First-principles data

Formula & Symmetry & Functional & Remark & Result & experimental value \\
\hline
LuOsIrB$_2$ & Fdd2, No. 43 & r2SCAN & - & net magnetization 0.0 Bohr magnetons per atom & - \\
CsNaS & P4/nmm, No. 129 & PBE & - & volume 31 Å³ per atom & volume 30.43 Å³/atom (diffraction) \\
LaFe$_2$AsF$_4$ & C2/m, No. 12 & r²SCAN+U & - & mass per unit volume 4.33 g/cm^3 & - \\
NaBiO$_3$ & Fd$\bar{3}$m, No. 227 & r2SCAN & - & mass per unit volume 6.01 g/cm^3; formation energy with respect to competing phases 70 meV/atom; energy of cohesion 3.58 eV atom⁻¹ & NaBiO3 (R-3): density 6.5 g/cm³ (given as relative density) \\
Rb2LiGaF6 & Fm-3m & r²SCAN+rVV10 & - & net magnetization 0.0 Bohr magnetons per atom & - \\
LiErS$_2$ & P6$_3$/mmc, No. 194 & HSE06 & 4f levels left out & calculated band gap 2.6 eV & - \\
V$_3$MnN & Pm$\bar{3}$m, No. 221 & r2SCAN & - & mass per unit volume 6.04 g/cm^3; formation energy with respect to competing phases 161 meV/atom; energy of cohesion 4.99 eV atom⁻¹; DOS(E$_F$) 0.69 per eV per atom & - \\
Li$_2$CrCl$_4$ & Cmmm, No. 65 & r²SCAN+rVV10 & - & mass per unit volume 2.57 g/cm^3; formation energy with respect to competing phases 17 meV/atom; energy of cohesion 3.57 eV atom⁻¹ & - \\
FeZrCl6 & P-31c & PBE & - & net magnetization 0.0 Bohr magnetons per atom & - \\
CoSeS & P2$_1$3, No. 198 & r2SCAN & - & formation energy from the elements -0.4 eV atom⁻¹ & - \\
Y$_3$SbSe$_6$ & P2$_1$/m, No. 11 & r²SCAN+rVV10 & - & formation energy from the elements -1.7 eV atom⁻¹ & - \\
CsEuInTe$_3$ & Cmcm, No. 63 & PBE & - & formation energy from the elements -1.0 eV atom⁻¹ & - \\
K2CuCoCl6 & C2/m & r²SCAN+rVV10 & - & volume 22 Å³ per atom & - \\
Li$_2$Co$_3$S$_4$ & C2/c, No. 15 & r2SCAN & - & mass per unit volume 3.20 g/cm^3; formation energy with respect to competing phases 99 meV/atom; energy of cohesion 3.98 eV atom⁻¹ & - \\
europium tantalate & I4$_{1}$/a & PBEsol & - & PBEsol E$_g$ of the non-f bands at the Hubbard-I valence 4.5 eV & - \\
Li$_4$GeSe$_4$ & I$\bar{4}$2m, No. 121 & HSEsol & - & volume 22 Å³ per atom & - \\